DFT results

At the rev-vdW-DF2 level, hexagonal boron nitride (under 4.5 GPa pressure) shows a lattice constant a of 2.500 Å, a lattice constant c of 6.044 Å, a density of 2.520 g/cm³, a mean distance to the nearest neighbour of 1.443 Å, a shortest distance from N to its first shell of neighbours of 1.443 Å and a longest distance from N to its first shell of neighbours of 1.443 Å. In the lab, BN (hexagonal, P63/mmc) at ambient pressure shows a density of 2.27 g/cm³ (ceramic, sintered). In the lab, BN (hexagonal, graphite-like, P63/mmc) at ambient pressure shows a = 2.504, c = 6.674 Å.

At the PBE+D3(BJ) level, BInSb<sub>2</sub> (P3m1, #156) (under biaxial strain of -0.8% in the (11-20) plane) (remark: doubtful: the k-mesh, or the interpolation on it, may be too coarse) shows a density of states within about 0.2 eV of the Fermi level of 0.241 states/eV per atom.

At the GGA-PBE level, Co<sub>8</sub>NbTaTi<sub>2</sub> (R3m, #160) shows a density of states within about 0.4 eV of the Fermi level of 1.394 states/eV per atom.

According to r²SCAN, L10 NiFe (P4/mmm) has a density of states within about 0.2 eV of the Fermi level of 0.625 states/eV per atom, a mean Fermi velocity of 4.896 10⁵ m/s, a spin polarisation near the Fermi level of -52.89 % and a largest spin moment on one atom of 2.931 μB. In experiments on NiFe (alloy, Fm-3m), the ordered moment is 2.6 μB (for Fe, neutron diffuse scattering).

At the rev-vdW-DF2 level, bcc molybdenum shows a volume of 15.7 Å³/atom. As measured, it has a volume of 15.57 Å³/atom (diffraction).

At the MACE-MPA-0 (machine-learned potential) level, KLaNb<sub>2</sub>O<sub>6</sub> (P4/mmm, #123) shows a shear modulus (Hill average) of 65.33 GPa, a Young's modulus (Hill average) of 174.4 GPa, an elastic constant C11 of 311.4 GPa, an elastic constant C12 of 99.56 GPa, an elastic constant C13 of 106.7 GPa and an elastic constant C33 of 338.3 GPa.

According to EAM (force field), FeNi<sub>3</sub> (R-3m, #166) has a volume of 10.7 Å³/atom. Measurements on FeNi3 (Pm-3m) find a volume of 11.14 Å³/atom (diffraction).

According to SevenNet-0 (machine-learned potential), AlCu<sub>4</sub>Si (P-6m2, #187) (remark: without LO-TO splitting) has a highest zone-center phonon frequency of 316 cm-1.

According to GGA-PBEsol, As<sub>5</sub>GaIn<sub>6</sub>N<sub>2</sub> (R3m, #160) has a density of states within about 0.4 eV of the Fermi level of 0.114 states/eV per atom.

At the GGA-PBEsol level, As<sub>2</sub>GeK<sub>2</sub> (Ibam, #72) (under biaxial strain of +1% in the (001) plane) shows a longest distance from K to its first shell of neighbours of 3.567 Å and a strain normal to the (001) plane of -0.238 %.

According to r²SCAN, CrCo3Tl2Se4 (P-4m2) has a net magnetic moment of 0.84 μB/atom.

At the MACE-MPA-0 (machine-learned potential) level, AlAs<sub>2</sub>In<sub>2</sub>N (P3m1, #156) shows a formation energy of -0.09 eV/atom.

According to Tersoff (force field), Ge<sub>7</sub>Si<sub>5</sub> (Cm, #8) (+4.5% [001]/[010] shear strain) has an energy relative to the unstrained cell of 7.391 meV/atom and a shear stress of 2.436 GPa.

At the PET-OMat-S (machine-learned potential) level, PtSb<sub>4</sub> (Ccce, #68) shows a volume of 25.6 Å³/atom.

At the r²SCAN level, GeBi3SbTe7 (P3m1) shows a hole mass (harmonic mean over directions) of 0.149 m_e.

According to r²SCAN, cesium nickel chloride (P6<sub>3</sub>/mmc, #194) (+1.2% uniaxial deformation along [0001]) has a net magnetic moment of 0.40 μB/atom.

At the GGA-PBE level, Co<sub>2</sub>NiP<sub>2</sub>Rh (P-62m, #189) shows a density of 8.098 g/cm³, a mean distance to the nearest neighbour of 2.274 Å, a lattice constant a of 6.024 Å, a lattice constant c of 6.682 Å and a mean distance from the Rh site to its 12 nearest neighbours of 2.627 Å.

At the GGA-PBEsol level, Co<sub>3</sub>Pd (Cmmm, #65) shows a lowest optical phonon at the zone centre (negative if imaginary) of 78.78 cm⁻¹.

At the LDA level, chromium trioxide (Ama2, #40) (+1.6% (010) biaxial strain, out-of-plane dimension fixed) (remark: doubtful) shows a mean electron effective mass of 7.56 m_e.

At the r²SCAN level, BaCaTi$_2$O$_6$ (P4/mmm) ((110) in-plane biaxial strain of +4.5%) shows a lattice constant a of 3.972 Å, a lattice constant c of 8.201 Å, a density of 4.749 g/cm³, a mean distance to the nearest neighbour of 2.139 Å, a shortest distance from O to its first shell of neighbours of 1.964 Å and a longest distance from O to its first shell of neighbours of 2.137 Å.

According to GGA-PBEsol, a 2D form of S<sub>9</sub>SeSn<sub>5</sub> (remark: doubtful) has an ionization energy of 6.37 eV.

According to GGA-PBE, tungsten trioxide (P4/nmm, #129) has a volume of 14.2 Å³/atom. In experiments on WO3 (P4/nmm), the volume is 13.83 Å³/atom (diffraction).

According to HSE06@PBE, Al<sub>4</sub>MgO<sub>8</sub>Zn (F-43m, #216) has a calculated smallest direct gap of 6.139 eV.

According to GGA-PBEsol, Cl<sub>2</sub>HNaZn (Pmmm, #47) has a lattice constant a of 3.407 Å, a lattice constant b of 3.528 Å, a lattice constant c of 6.974 Å, a density of 3.175 g/cm³ and a mean distance to the nearest neighbour of 2.293 Å.